First-principles data

When Cs2CdCl2Br2 (space group I4/mmm) is calculated with DFT-LDA (remark: without LO-TO splitting), the highest Γ-point phonon frequency is 246 cm-1.

When MoPt2Cu (space group P4/mmm) is calculated with DFT (PBEsol), the lattice constant a is 2.744 Å, the unit cell dimension c is 7.467 Å, the theoretical density is 16.23 g/cm3 and the mean NN distance is 2.675 Å.

We ran PET-OMat-S (machine-learned potential) on ordered Al0.5Ga0.5Pd (space group Cmcm) and found that its wavenumber of the lowest-lying optical phonon at the Brillouin zone centre (negative if imaginary) is 63.66 cm-1.

We ran vdW-DF-cx on HfMo2Si2C5 (space group P3m1) and found that its ΔEf is 0.14 eV per atom.

We ran DFT (r2SCAN) on Fr5CuO2Te (space group P4/mmm) (-3% biaxial strain in the (110) plane) and found that its energy relative to the unstrained structure is 7.477 meV per atom and its half-trace of the in-plane stress tensor (compression negative) is -1.049 GPa.

When Ag2P (space group Fm-3m) is calculated with hybrid DFT (HSE06), the atomic volume is 18.6 Å³ per atom.

We ran rSCAN on full-Heusler FeCo2Ge and found that its magnetic moment per atom is 1.50 μ_B/atom. Measurements on it find a saturation moment per atom of 1.425 μB (full-Heusler).

When Sr2Pb4Sb3As (space group Cm) is calculated with DFT (PBEsol), the theoretical density is 7.338 g/cm3, the mean NN distance is 2.996 Å, the lattice constant a is 18.90 Å, the cell parameter along the b axis is 4.495 Å, the unit cell dimension c is 7.767 Å and the lattice angle β of the conventional cell is 97.95 deg.

When Ag2AlBSe4 (space group I-4) is calculated with DFT (r2SCAN), the C33 is 79.60 GPa, the C44 is 15.49 GPa, the VRH Poisson's ratio is 0.381, the longitudinal sound velocity vl (polycrystalline) is 4.122 km s⁻¹, the transverse elastic wave velocity in the polycrystal is 1.809 km s⁻¹ and the Debye temperature from elastic wave velocities is 217.5 K.

When Cd3HgS2Se2 (space group R3m) is calculated with DFT (r2SCAN), the ΔEf is -0.64 eV per atom.

When Au3AgCu2 (space group P4/mmm) is calculated with DFT (PBEsol), the ΔEf is -0.06 eV per atom.

When Ta5Hg (space group P4/mmm) is calculated with DFT (PBEsol) (remark: without LO-TO splitting), the highest Γ-point phonon frequency is 156 cm-1.

We ran DFT (r2SCAN) on KScTe2 (space group P-3m1) and found that its hole effective mass (harmonic mean over directions) is 0.311 m0.

We ran AM05 on ordered Cd0.75Hg0.25Te (space group R3m) (remark: without LO-TO splitting) and found that its highest Γ-point phonon frequency is 166 cm-1.

When RbLiWO4 (space group I-4) is calculated with PET-OMAD-S (machine-learned potential), the atomic volume is 18.5 Å³ per atom.

We ran mBEEF on YHfNO2 (space group I212121) and found that its hole effective mass (harmonic mean over directions) is 0.997 m0.

We ran HSE06+D3(BJ) on As2OSe2 (space group C2/m) (remark: without LO-TO splitting) and found that its highest Γ-point phonon frequency is 665 cm-1.

When Y2AgSn (space group Amm2) is calculated with DFT-LDA, the electronic density of states near the Fermi level (within about 0.2 eV) is 0.800 states/eV per atom, the Fermi velocity averaged over the Fermi surface is 2.731 10⁵ m/s, the polarization-averaged intraband plasma energy is 2.501 eV and the ρ × λ (directional average) is 27.74 10⁻¹⁶ Ω m².

When Sc2Sn (space group P63/mmc) is calculated with PET-OMat-S (machine-learned potential), the atomic volume is 22.8 Å³ per atom.

When ZrCu4ZnAl2 (space group P4/mmm) is calculated with MACE-MPA-0 (machine-learned potential), the G_Hill is 51.08 GPa, the Hill Young's modulus EH is 135.0 GPa, the C11 is 213.9 GPa, the C12 is 54.80 GPa, the C13 is 111.5 GPa and the C33 is 149.3 GPa.

When Pb5SSe2Te2 (space group I4mm) is calculated with TM, the ΔEf is -0.46 eV per atom.

When YRu2Ge2 (space group I4/mmm) (fixed CaRu2Ge2 cell) is calculated with DFT-LDA, the electronic density of states near the Fermi level (within about 0.2 eV) is 0.565 states/eV per atom.

When W3Ti (space group P4/mmm) is calculated with DFT (r2SCAN), the theoretical density is 15.70 g/cm3, the mean NN distance is 2.741 Å, the lattice constant a is 4.485 Å, the unit cell dimension c is 3.152 Å and the mean distance d_avg of the 8 nearest atoms from the Ti site is 2.741 Å.

When VPb2Cl6 (space group C2/m) is calculated with PBEsol+SOC, the calculated energy band gap is 0.48 eV.

When Rb2CaMgF6 (space group Fm-3m) is calculated with HISS, the wavenumber of the lowest-lying optical phonon at the Brillouin zone centre (negative if imaginary) is 77.51 cm-1.

We ran DFT (PBEsol) on BaCa5Ga2O2 (space group I4/mmm) and found that its transverse elastic wave velocity in the polycrystal is 2.975 km s⁻¹ and its Debye temperature from elastic wave velocities is 346.8 K.

We ran PBEsol+D3(BJ) on RbClF (space group I4/mmm) and found that its calculated energy band gap is 2.85 eV.

We ran M06-SX on Hg2MnZnS2Se2 (space group P1) and found that its highest spin moment of any atom is 4.516 μB.

We ran r²SCAN+D3(BJ) on TaReS3Se (space group P3m1) and found that its wavenumber of the lowest-lying optical phonon at the Brillouin zone centre (negative if imaginary) is 23.36 cm-1.

When CuNb2Sb3 (space group P-4m2) (+0.75% uniaxial strain parallel to [001]) is calculated with hybrid DFT (HSE06), the calculated energy band gap is 0.00 eV.

When Hg5Zn2Se7 (space group I-4m2) is calculated with DFT (PBEsol), the wavenumber of the lowest-lying optical phonon at the Brillouin zone centre (negative if imaginary) is 17.19 cm-1, the average lattice thermal conductivity at room temperature is 1.170 W/m·K, the κL (⊥ c, 300 K) is 1.348 W/m·K and the lattice thermal conductivity (κxx + κyy + κzz)/3 at room temperature with one isotope per element is 1.176 W/m·K.

We ran DFT (PBEsol) on CsKRb2Li4Te4 (space group I4mm) ((001) plane strained biaxially by -0.75%) and found that its energy relative to the unstrained structure is 0.376 meV per atom and its half-trace of the in-plane stress tensor (compression negative) is -0.257 GPa.